At the revPBE level, rhombohedral ZrSiC2 (R3m) shows a theoretical minimum direct band gap of 1.053 eV.
At the PBEsol+SOC level, the (11-20) surface of hexagonal ordered Ta0.5Nb0.5C (P-6m2) (7.4 Å film) shows a work function φ of 4.17 eV.
When In (I4/mmm) is measured, the mean surface energy is 0.63 J/m² (generally measured just below the melting point). At the DFT (LDA) level, the (110) surface of cubic In (Im-3m) (16.2 Å film) (remark: doubtful: it includes the strain energy of another functional's geometry) shows a surface energy of 0.51 J/m^2.
Experimentally, LiNbO3 (R3c) has an electron affinity of 1.5 eV. At the HSE06@PBE level, the (11-20) surface of rhombohedral LiNbO3 (R3c) (5.1 Å film) shows an EA of 1.99 eV.
At the DFT-PBE level, a free-standing 2D crystal of monoclinic WTeSe (Pm) (1 layer) (remark: doubtful) shows a valence band maximum below the vacuum level of 4.58 eV.
According to rev-vdW-DF2, a free-standing 2D crystal of hexagonal TiS2 (P63/mmc) (1 layer) has an energy of cleavage of 0.35 J/m^2.
At the AM05 level, a neutral N vacancy (site 1 of 2) in β-Si3N4 (P63/m) (42-atom cell) shows a net spin magnetic moment per cell of 1 μ_B and a largest on-site spin moment of 0.049 μ_B.
According to DFT (LDA), Cl_Se in rhombohedral GeSb2SeTe3 (R3m) (under -1.5% of biaxial strain in the (0001) plane (on the ordered crystal's own axes), 1 in 4) (remark: doubtful: it includes the strain energy of another functional's geometry) has a ΔE_sub of -0.29 eV.
At the rev-vdW-DF2 level, the (100) surface of GeSc2SeTe3 (Imm2) (8.7 Å film) shows a valence band maximum below the vacuum level of 4.88 eV.
According to DFT-PBE, a free-standing 2D crystal of ordered Hf0.5Zr0.5Se2 has an EA of 5.08 eV.
At the DFT-PBE level, Al_Sn in rhombohedral ordered Si0.5Sn0.5 (R-3m) (12.5% Al) shows a N(E) within ~0.4 eV of EF of 0.216 states/eV per atom.
According to PBE+D3(BJ), a free-standing 2D crystal of rhombohedral InSbSeTe2 (R3m) (2 layers) (remark: doubtful) has an EA of 4.23 eV.
At the rev-vdW-DF2 level, Zn_In (next to 1 In and 3 Te) in trigonal ordered In0.5Ga0.5S0.25Te0.75 (P3m1) (1 in 8) (remark: doubtful: the moment doesn't fit the electron count, so bands are partly filled on this k-mesh) shows a net spin magnetic moment per cell of 0.630 μ_B and a largest on-site spin moment of 0.039 μ_B.
According to DFT-PBEsol, the (100) surface of orthorhombic Ta2O5 (Pmmn) (9.6 Å film) has a mean nearest-neighbour distance of 1.916 Å, a geometric slab thickness excluding atomic radii of 8.609 Å and a shortest interatomic distance d_min of 1.858 Å.
According to DFT-PBEsol, S_Se in hexagonal KMo3Se3 (P63/m) (1 in 12) has a theoretical energy of the lowest unoccupied state relative to the highest occupied state of 0.000 eV.
According to DFT-PBEsol, neutral Va_N (site 5 of 5) in triclinic Zr8C3N5 (P1) (32-atom cell) has a N(E) within ~0.4 eV of EF of 0.269 states/eV per atom.
At the DFT-PBE level, hexagonal TiAs (P63/mmc) shows a N(E) within ~0.4 eV of EF of 0.550 states/eV per atom.
At the CHGNet 0.3.0+D3(BJ) (machine-learned potential) level, the (001) surface of orthorhombic NaBF4 (10.3 Å film) shows a surface energy of 0.25 J/m^2.
In experiments on SnS (Pnma), a = 11.188, b = 3.977, c = 4.318 Å (295 K, powder XRD, on the paper's own axes) and the density is 5.08 g/cm³ (288 to 298 K). According to DFT-PBEsol, orthorhombic SnS (Pnma) has an a-axis length of 11.11 Å, a unit-cell parameter b of 3.981 Å, a c lattice constant of 4.226 Å, a calculated density of 5.359 g/cc, a mean nearest-neighbour distance of 2.625 Å and a shortest interatomic distance d_min of 2.625 Å.
According to DFT-PBEsol, the (10-10) surface of trigonal ZrTa2C3 (P-3m1) (11.0 Å film) has a mean nearest-neighbour distance of 2.116 Å, a geometric slab thickness excluding atomic radii of 9.786 Å and a shortest interatomic distance d_min of 1.999 Å.
At the DFT (LDA) level, trigonal La3YO6 (P3m1) shows a theoretical largest gap near EF of 3.821 eV and a theoretical energy of the lowest unoccupied state relative to the highest occupied state of 3.821 eV.
At the PBEsol+D3(BJ) level, a sheet of InS (P63/mmc) (1 layer) shows an EA of 4.59 eV.
According to DFT-PBE, the (11-20) surface of rhombohedral ordered In0.25Ga0.75Sb (R3m) (4.5 Å film) has an EA of 3.85 eV.
According to DFT-PBEsol, B2 CaHg has a N(E) within ~0.4 eV of EF of 0.587 states/eV per atom, an unscreened plasma energy averaged over polarisation directions of 6.396 eV and a product of resistivity and electron mean free path, averaged over directions of 10.63 10⁻¹⁶ Ω m².